PET-OMat-S (machine-learned potential) predicts that a neutral vacancy on the selenium sublattice (site 2 of 3) in Hf4SSe3Te4 (Pm) (vs. pure elements, 24 atoms/cell) (remark: doubtful: it includes the strain energy of another functional's geometry) has a defect formation energy of 3.60 eV.
MS0 predicts that YAcCs2Te4 (Imm2) (remark: doubtful: it includes the strain energy of another functional's geometry) has a ΔE_f of -1.56 eV/atom.
TM gives MgNiO3 (R-3) a ΔE_f of -1.64 eV/atom.
mBEEF predicts that Ag (Cmcm) has a DOS within ~0.4 eV of E_F of 0.264 states/eV per atom.
PET-OMat-S (machine-learned potential) predicts that a neutral La interstitial in LaYGa2Al2 (P-3m1) (24-atom cell, from the pure elements) has a defect formation energy of 2.03 eV.
r2SCAN gives the (001) face of Sn3Mg4 (Immm) (slab thickness = 11.3 Å) a DOS within ~0.2 eV of E_F of 0.378 states/eV per atom.
PBEsol predicts that a substitutional phosphorus impurity at the silicon site (site 1 of 3) in SiO2 (C2/m) (on 1 of 12 sublattice sites) has a net μ_spin per cell of 1 μ_B and a maximum site-projected spin moment of 0.121 μ_B.
HSE06 predicts that a (010)-oriented film of Cu3GeO4 (~11 Å thick, indexed on the ordered crystal's axes, outermost O replaced by S) has a net magnetic moment μ of 0.07 μB per atom.
PBEsol predicts that A-site-ordered perovskite Cu3Fe4LuO12 has a DOS within ~0.4 eV of E_F of 0.636 states/eV per atom, a DOS spin polarization near E_F of -32.18 % and a maximum site-projected spin moment of 1.302 μ_B.
PET-OMAD-S (machine-learned potential) gives InAg6Sr2 (P-3m1) an atomic volume of 22.3 Å^3/atom.
PBEsol predicts that Ba2As (Fm-3m) has an atomic volume of 38.4 Å^3/atom. As measured, Ba2As (I4/mmm) has a volume of 38.07 Å³/atom (diffraction).
HSE06 predicts that Ta substituting for Zr in Zr2Co3Si4 (P21/c) (1 in 8) has a DOS within ~0.4 eV of E_F of 0.333 states/eV per atom.
rev-vdW-DF2 gives a substitutional lead impurity at the silver site in AgTi2 (I4/mmm) (on 1 of 9 sublattice sites) a substitution energy of 0.47 eV.
HISS predicts that NbRb3SeSTe2 (Cm) has a theoretical E_g of 2.46 eV.
HSE06 gives the (100) surface of Mg3SnSe4 (I-42m) (15.4 Å film) an EA of 5.38 eV.
vdW-DF-cx predicts that a substitutional tin impurity at the indium site (14-fold site) in In3MgCa4 (R-3m) (on 1 of 12 sublattice sites) (remark: doubtful: it includes the strain energy of another functional's geometry) has a substitution energy of -0.57 eV.
HISS predicts that a 2D sheet of Ga3In3SeTe5 (Cm) (layer number N = 1) (remark: doubtful) has a valence band maximum below the vacuum level of 5.74 eV.
PET-OMat-S (machine-learned potential) predicts that a substitutional silicon impurity at the germanium site in spinel Mg2GeO4 (on 1 of 8 sublattice sites) has a substitution energy of -2.92 eV.
rVV10 predicts that a 2D sheet of ScSbSe2Te (Cm) (layer number N = 1) has a directionally averaged hole effective mass (harmonic mean) of 0.482 m0.
r2SCAN predicts that the (001) surface of VCoSi (Pnma) (13.5 Å film) has a workfunction of 4.32 eV.
r2SCAN gives a neutral iridium-on-zinc antisite defect in ZnIr7 (Fm-3m) (32-site supercell) an avg. 1NN radial relaxation around the defect (+ outward, − inward) of -0.012 Å and a max. displacement of host atoms of 0.012 Å.
r2SCAN gives AuPtTi (I4mm) an a of 3.359 Å and a lattice parameter c of 8.584 Å.
OFR2 predicts that a substitutional arsenic impurity at the tellurium site in CuLaOTe (P4/nmm) (on 1 of 8 sublattice sites) (remark: doubtful: it includes the strain energy of another functional's geometry) has a substitution energy of 0.42 eV.
MACE-MPA-0 (machine-learned potential) gives a substitutional lutetium impurity at the scandium site in 3R-CuScO2 (on 1 of 7 sublattice sites) a substitution energy of -0.27 eV.